Calculated properties

crystal & symmetry & case & functional & remark & result & expt. \\
\hline
VMoN2 & P-3m1 & - & r²SCAN & - & electronic density of states near the Fermi level (within about 0.2 eV) 0.476 states/eV per atom; average v$_{F}$ 4.847 10⁵ m/s & - \\
CsCl-type ZrRu & - & - & WC & - & electronic density of states near the Fermi level (within about 0.2 eV) 0.316 states/eV per atom & - \\
WRe & Pm$\bar{3}$m & at a pressure of 16 GPa & GGA-PBEsol & - & average volume per atom 15 Å³/atom & - \\
Ga$_{2}$NAs & Pmn2$_{1}$ & - & r²SCAN & - & ρ 5.811 g/cm^3; average nearest-neighbor distance 2.072 Å; lattice constant a 3.591 Å; b lattice parameter 7.314 Å; c 4.969 Å; average distance from the N site to its 4 nearest neighbors 2.031 Å & - \\
Gd$_{3}$La$_{3}$Ga$_{2}$O$_{10}$ & Fmm2 & - & GGA-PBEsol & - & net magnetization 1.2 μB per atom & - \\
InGa$_{3}$TeSe$_{3}$ & P3m1 & +3% biaxial strain parallel to (0001) & PET-OMat-S+D3(BJ) (machine-learned potential) & - & average volume per atom 28 Å³/atom & - \\
CoAgCu2 & P4/mmm & at 7.5 GPa & GGA-PBE & - & electronic density of states near the Fermi level (within about 0.2 eV) 0.795 states/eV per atom; spin polarisation in the vicinity of the Fermi level -66.91 %; highest spin moment of any atom 1.578 μB & - \\
Zn$_{2}$ScAl$_{3}$O$_{8}$ & Cm & in the Zn$_{2}$GaAl$_{3}$O$_{8}$ lattice & LDA & doubtful & directionally averaged hole effective mass (harmonic mean) 1.602 m_0 & - \\
Ti$_{3}$Nb & Amm2 & - & rev-vdW-DF2 & doubtful: it relaxed to a cell whose proportions differ from the given one's by over 8% & electronic density of states near the Fermi level (within about 0.2 eV) 1.739 states/eV per atom; average v$_{F}$ 2.488 10⁵ m/s; energy relative to the Pm$\bar{3}$m phase -43.54 meV per atom & - \\
beta-quartz SiO$_{2}$ & - & - & mBJ & - & computed smallest valence-to-conduction band gap at the same k-point 8.579 eV & SiO2 (P42/mnm): optical gap 8.75 eV (single crystal, 290 K, optical absorption threshold) \\
Mg$_{2}$ScAsO$_{2}$ & I4/mmm & at a pressure of 4 GPa & GGA-PBE & - & electronic density of states near the Fermi level (within about 0.2 eV) 0.019 states/eV per atom & - \\
SnO & - & sheet, +4.8% uniaxial strain along a shortest lattice vector, other dimensions held & HSEsol & - & electron affinity χ 2.4 eV & - \\
CdZn2S2Se & P3m1 & on the lattice of MgZn2S2Se & GGA-PBEsol & - & computed smallest valence-to-conduction band gap at the same k-point 1.347 eV & - \\
CuZn2O3 & P3m1 & - & vdW-DF-C09 & - & wavenumber of the lowest-lying optical phonon at the Brillouin zone centre (negative if imaginary) 64.77 cm-1 & - \\
InGa$_{3}$N$_{4}$ & Amm2 & - & GGA-PBEsol & - & average volume per atom 12 Å³/atom & - \\
MgO & Fm$\bar{3}$m & - & SevenNet-0 (machine-learned potential) & - & average volume per atom 10 Å³/atom & volume 9.28 Å³/atom (77 K, diffraction) \\